Au2ZnGeTe4 [I-4] by r2SCAN meta-GGA (remark: without LO-TO splitting) -> top optical phonon 208 cm⁻¹
TiNbSe4 [P2/m], -1% biaxial strain in the (001) plane by HSE06+D3(BJ) (remark: without LO-TO splitting) -> top optical phonon 347 cm⁻¹
Hg3SSe2 [P3m1], -1.6% axial strain in the [11-20] direction by DFT (PBEsol) (remark: without LO-TO splitting) -> top optical phonon 267 cm⁻¹
Mg3Cd [Fm-3m], lattice parameters set to Mg3Nd values by r2SCAN meta-GGA (remark: without LO-TO splitting) -> top optical phonon 176 cm⁻¹
Mo5Al [Cmmm] by HSE06 hybrid DFT (remark: without LO-TO splitting) -> top optical phonon 375 cm⁻¹
calcium magnesium silicide [F-43m] by PET-MAD-S 1.6+D3(BJ) (machine-learned potential) (remark: without LO-TO splitting) -> top optical phonon 279 cm⁻¹
infinite-layer LaNiO2 by DFT (PBEsol) (remark: without LO-TO splitting) -> top optical phonon 543 cm⁻¹
Sr4ZnS5 [I4/mmm] by HSE06 hybrid DFT (remark: without LO-TO splitting) -> top optical phonon 375 cm⁻¹
BaSr2CaO4 [Cmmm], -1.6% biaxial strain in the (001) plane by DFT (PBEsol) (remark: without LO-TO splitting) -> top optical phonon 436 cm⁻¹
BiMoN3 [Cmcm], ε_biax = -3% in the (001) plane by HSE06 hybrid DFT (remark: without LO-TO splitting) -> top optical phonon 934 cm⁻¹
Pt5Au [P4/mmm], ε_biax = +2.4% in the (001) plane by BEEF-vdW (remark: without LO-TO splitting) -> top optical phonon 170 cm⁻¹
Ti2Cr [Cmcm], -1.2% uniaxial strain along [010] by r2SCAN meta-GGA (remark: without LO-TO splitting) -> top optical phonon 285 cm⁻¹
NaSrHgBi [F-43m] by vdW-DF2 (remark: without LO-TO splitting) -> top optical phonon 107 cm⁻¹
bismuth orthoniobate [C2/c], ε_biax = +2% in the (001) plane by r2SCAN meta-GGA (remark: without LO-TO splitting) -> top optical phonon 776 cm⁻¹ [lab value: unstrained BiNbO4 (Pnna): highest zone-centre phonon 894 cm⁻¹ (powder, Raman scattering at room temperature)]
K2ThCu2S4 [C2/m], at 4.5 GPa by PET-OMat-S+D3(BJ) (machine-learned potential) (remark: without LO-TO splitting) -> top optical phonon 335 cm⁻¹
MoWSe6 [P4/n] by HSE06 hybrid DFT (remark: without LO-TO splitting) -> top optical phonon 405 cm⁻¹
Sr2Au3Si [R-3m] by HSE06 hybrid DFT (remark: without LO-TO splitting) -> top optical phonon 194 cm⁻¹
Al3GaS4Se2 [Cm], lattice parameters set to Al3InS4Se2 values by HSE06 hybrid DFT (remark: without LO-TO splitting) -> top optical phonon 484 cm⁻¹
Au2Cu2TiS4 [I-42m] by PET-MAD-S 1.6 (machine-learned potential) (remark: without LO-TO splitting) -> top optical phonon 413 cm⁻¹
BaPbSO6 [P312] by PET-MAD-S 1.6 (machine-learned potential) (remark: without LO-TO splitting) -> top optical phonon 707 cm⁻¹
TiSi2C3 [P3m1] by PET-OMAD-S (machine-learned potential) (remark: without LO-TO splitting) -> top optical phonon 818 cm⁻¹
BeMg3S2Se2 [R3m] by DFT (PBEsol) (remark: without LO-TO splitting) -> top optical phonon 583 cm⁻¹
monoclinic wolframite-type CuWO4 [P2/c], +1% biaxial strain in the (010) plane by r2SCAN meta-GGA (remark: not the ground state; without LO-TO splitting) -> top optical phonon 912 cm⁻¹ [lab value: unstrained CuWO4 (P-1): highest zone-centre phonon 906 cm⁻¹ (single crystal, Raman scattering)]
AgAu2In [P4/mmm] by PET-OMAD-S (machine-learned potential) (remark: doubtful: it relaxed to a cell whose proportions differ from the given one's by over 8%; without LO-TO splitting) -> top optical phonon 145 cm⁻¹